r²SCAN run on SnGe (P-3m1), (10-10) facet, H-terminated 11.1 Å slab finished: vacuum work function = 4.33 eV
PBEsol run on omega-phase Zr, (0001) facet, d_slab = 8.3 Å finished: vacuum work function = 3.52 eV [experiment: Zr (P63/mmc): work function = 4 eV (polycrystal, preferred literature value)]
r²SCAN run on CsK4 (C2/m), (010) facet, d_slab = 14.7 Å finished: vacuum work function = 2.25 eV
LDA run on Ni2O3 (R-3c), (0001) facet, d_slab = 8.8 Å finished: vacuum work function = 5.70 eV
PBEsol run on BeVMn (Ama2), (010) facet, d_slab = 11.6 Å (remark: doubtful) finished: vacuum work function = 4.31 eV
PBE run on CoCu2 (I4/mmm), (100) facet, d_slab = 4.9 Å finished: vacuum work function = 4.09 eV
r²SCAN run on Mo, (001) facet, d_slab = 9.4 Å finished: vacuum work function = 3.78 eV [experiment: work function = 4.5 eV (single crystal, (001) face, thermionic emission)]
LDA run on Cu, (111)-oriented film, thickness of about 10 Å, with substitution of the outermost Cu by Ni finished: vacuum work function = 5.33 eV
PBE+D3(BJ) run on Na2Au3 (Immm), (100) facet, d_slab = 9.5 Å finished: vacuum work function = 3.96 eV
PBE run on MoP (P-6m2), (11-20) facet, d_slab = 9.7 Å finished: vacuum work function = 4.57 eV
LDA run on α-TiCl3 (R-3), 2D sheet, N = 2 layers finished: vacuum work function = 5.41 eV
vdW-DF-C09 run on BaTl2 (P63/mmc), (10-11) facet, d_slab = 8.0 Å finished: vacuum work function = 2.83 eV
LDA run on white tin (Sn), (110) facet, d_slab = 4.2 Å finished: vacuum work function = 4.64 eV [experiment: Sn (β, I41/amd): work function = 4.5 eV (outgassed surface, photoelectric threshold)]
PBE run on SrAl4 (I4/mmm), (100) surface, 8.8 Å film finished: vacuum work function = 3.33 eV [experiment: SrAl4 (body-centred tetragonal, I4/mmm): work function = 3.05 eV (film, (001) face, UPS secondary electron cutoff)]
r²SCAN run on Hf3TaS3Se5, sheet finished: vacuum work function = 5.08 eV
LDA run on C49 TiSi2, (001) facet, d_slab = 7.1 Å finished: vacuum work function = 4.67 eV [experiment: TiSi2 (Fddd): work function = 4.53 eV (photoemission in ultrahigh vacuum)]